formula; space group; case; method; remark; result; expt.
VSn; P213, #198; -; PET-OMat-S (machine-learned potential); -; formation energy from the elements 0.13 eV atom⁻¹; -
Cu2NiSn; P4/mmm; -; PBEsol+DMFT; -; "highest long-lived on-site d-electron moment in the paramagnetic (PM) phase 0.060 μ_B; maximum short-time (τ = 0) d-shell moment 0.938 μ_B; m*/m_band 1.172"; -
ScGaO3; R-3c, #167; -; DFT-PBEsol; -; formation energy from the elements -2.64 eV atom⁻¹; -
NbW3S3Se5; P3m1, #156; at 2 GPa; r²SCAN+D3(BJ); -; relative volume variation -3.637 %; -
Mn2S3; R-3c, #167; -; MGGAC; -; "electronic density of states near the Fermi level (within about 0.2 eV) 0.492 states/eV per atom; maximum site-projected spin moment 3.091 μ_B"; -
HfMnRhGe; F-43m, #216; -; BLYP; -; lowest Γ-point phonon frequency excluding acoustic modes (imaginary reported as negative) 154.2 cm^-1; -
Pd2CoNiGe2; P-4m2, #115; -; DFT-PBEsol; -; electronic density of states near the Fermi level (within about 0.2 eV) 0.431 states/eV per atom; -
SiTe2; Pa-3, #205; uniaxial strain ∥ [111]: -0.8%; DFT-HSE06; -; atomic volume 25.3 Å³/atom; -
Al2InAs3; Cmc21, #36; -; DFT-HSE06; -; "unit-cell parameter a 12.31 Å; b-axis lattice constant 7.108 Å; c 6.741 Å; calculated density 4.433 g/cc; avg. NN distance rNN 2.486 Å; d_min(In–first shell) 2.638 Å"; -
MoIrAu; P21/m, #11; -; vdW-DF-C09; -; formation energy from the elements 0.04 eV atom⁻¹; -
TiIrCo4; F-43m, #216; uniaxial strain ∥ [001]: +1.2%; PBEsol+DMFT; -; computed bandgap energy 0.00 eV; -
Rh4CoNiAl6; C2/m, #12; -; DFT-PBEsol; -; Debye temperature derived from elastic moduli 456.2 K; -
La4PtSeS2; Cmmm, #65; -; PET-MAD-S 1.6 (machine-learned potential); -; atomic volume 27.0 Å³/atom; -
ordered BaCu2SnSe0.5S2.5Te; P1, #1; -; DFT-PBEsol; -; direction-averaged hole mass mh (harmonic mean) 0.702 m0; -
RuCoCuAl; P4mm, #99; +6.75% shear, axes [001] and [110]; DFT-r2SCAN; -; "electronic density of states near the Fermi level (within about 0.2 eV) 0.740 states/eV per atom; avg. Fermi velocity vF 3.172 10⁵ m/s; spin polarization near EF -63.75 %; maximum site-projected spin moment 1.343 μ_B; strain energy 25.33 meV atom⁻¹; shear stress 9.786 GPa"; -
C2H4FNS; P-1, #2; at 2 GPa; HSE06+D3; -; computed bandgap energy 3.89 eV; -
Pd3Au3In2; Pmmm, #47; -1.5% strain along [001], no Poisson relaxation; AM05; doubtful: the k-mesh, or the interpolation on it, may be too coarse; electronic density of states near the Fermi level (within about 0.2 eV) 0.375 states/eV per atom; -
ordered Ba0.5Sr0.5Mg2.5Hg2.5; Pmmm, #47; -; DFT-r2SCAN; -; formation energy from the elements -0.35 eV atom⁻¹; -
Sc2IrZn; Fm-3m, #225; -; LDA (VWN); -; "electronic density of states near the Fermi level (within about 0.2 eV) 0.557 states/eV per atom; avg. Fermi velocity vF 5.139 10⁵ m/s"; -
Ca2Co3PdGe2P2; C2, #5; -; DFT-PBEsol; -; magnetic moment 0.17 μ_B/atom; -
NbSn3S2Se6; P3m1; -; PET-OMAD-S (machine-learned potential); doubtful: it includes the strain energy of another functional's geometry; formation energy from the elements -0.46 eV atom⁻¹; -
delafossite InAgO2; R-3m, #166; +1.12% shear, axes [1-100] and [11-20]; DFT-HSE06; -; "computed lowest direct band-gap energy E_dir 2.529 eV; strain energy 0.322 meV atom⁻¹; shear stress 0.606 GPa"; unstrained InAgO2 (3-layer polytype, R-3m): smallest direct gap = 3.0 eV (powder, diffuse reflectance)
Sn7Ge4C; P3m1, #156; -; DFT-r2SCAN; -; electronic density of states near the Fermi level (within about 0.4 eV) 0.180 states/eV per atom; -
Li2BaSiO4; I-42m, #121; -2% isotropic strain within the (100) plane; DFT-PBEsol; doubtful; direction-averaged hole mass mh (harmonic mean) 1.141 m0; -
TiGeO4; I-4, #82; +0.75% isotropic strain within the (001) plane; rigid-ion Morse (force field); doubtful; "strain energy 0.574 meV atom⁻¹; ⟨σ∥⟩ (tension positive) 0.544 GPa"; -
NiAs-type MgS; -; -; DFT (LDA); doubtful: it includes the strain energy of another functional's geometry; formation energy from the elements -1.57 eV atom⁻¹; MgS (rock salt, Fm-3m): formation enthalpy = -346 kJ/mol
ordered Ba0.5Sr0.5Sc2O4; P-31m, #162; -; DFT-PBEsol; -; "GH 11.70 GPa; VRH-averaged elastic modulus E 33.57 GPa; c11 113.6 GPa; c12 110.7 GPa; c13 55.56 GPa"; -
LuVPO; Pmma, #51; -; HSEsol; -; atomic volume 16.7 Å³/atom; -
ZrGe5P8; I-4; -; revTPSS; doubtful: it includes the strain energy of another functional's geometry; formation energy from the elements 0.03 eV atom⁻¹; -
Al2TaNbO8; P-1; -; DFT-r2SCAN; -; "calculated density 6.282 g/cc; avg. NN distance rNN 1.891 Å; unit-cell parameter a 4.532 Å; b-axis lattice constant 5.453 Å; c 9.755 Å; mean bond length between the Al site and its 8 nearest neighbours 2.178 Å"; -
ordered Ge0.5Sn0.5Te2; Cmc21, #36; -; rev-vdW-DF2; -; formation energy from the elements -0.06 eV atom⁻¹; -
CsCl-type FeRh; -; -; DFT-r2SCAN; -; "electronic density of states near the Fermi level (within about 0.4 eV) 0.791 states/eV per atom; spin polarization near EF -78.82 %; maximum site-projected spin moment 3.440 μ_B"; ordered moment = 3.1 μB (ordered, for Fe, ferromagnetic phase, approximate)